DFT-PBE run on Zn6SeTe5 in C2 (remark: doubtful: it includes the strain energy of another functional's geometry) finished: formation enthalpy = -0.5 eV per atom
DFT-PBE run on Al2 As2 In3 P3 in R3m, #160 finished: formation enthalpy = -0.3 eV per atom
PBE+D3 run on Cd1 Mg1 Se1 Te1 in I2_12_12_1, #24 finished: formation enthalpy = -0.8 eV per atom
RPBE run on O9 Sr3 Ti2 Zr1 in Cmmm, #65 finished: formation enthalpy = -3.1 eV per atom
DFT-PBE run on Pd1 Pt1 S1 Te1 in Pmm2, #25 (remark: doubtful: it includes the strain energy of another functional's geometry) finished: formation enthalpy = -0.3 eV per atom
DFT-PBE run on Na1 W7 in P-4m2, #115 finished: formation enthalpy = 0.6 eV per atom
PET-OMat-S (machine-learned potential) run on Al1 As5 B4 in R3m, #160 finished: formation enthalpy = 0.0 eV per atom
DFT (LDA) run on Ge1 I1 P1 Sn1 in Pmn2_1, #31 (remark: doubtful: it includes the strain energy of another functional's geometry) finished: formation enthalpy = -0.3 eV per atom
DFT-PBE run on tantala (Ta2O5) in Cmmm, #65 finished: formation enthalpy = -2.9 eV per atom; vs experimental value: Ta2O5 (phase not stated): formation enthalpy -2090 kJ/mol (298 K)
DFT-PBE run on hafnium titanate (HfTiO4) in I4_1md, #109 (remark: doubtful: it includes the strain energy of another functional's geometry) finished: formation enthalpy = -3.3 eV per atom; vs experimental value: HfTiO4 (orthorhombic alpha-PbO2 type, disordered, Pbcn): formation enthalpy -2034 kJ/mol (powder, 298 K, oxide-melt solution calorimetry with tabulated oxide enthalpies)
DFT (LDA) run on In2SeS in P63mc, sheet, 1 layer (remark: doubtful: it includes the strain energy of another functional's geometry) finished: formation enthalpy = -0.5 eV per atom
DFT (LDA) run on Pb3 Se1 Te2 in P-3m1, #164 (remark: doubtful: it includes the strain energy of another functional's geometry) finished: formation enthalpy = -0.4 eV per atom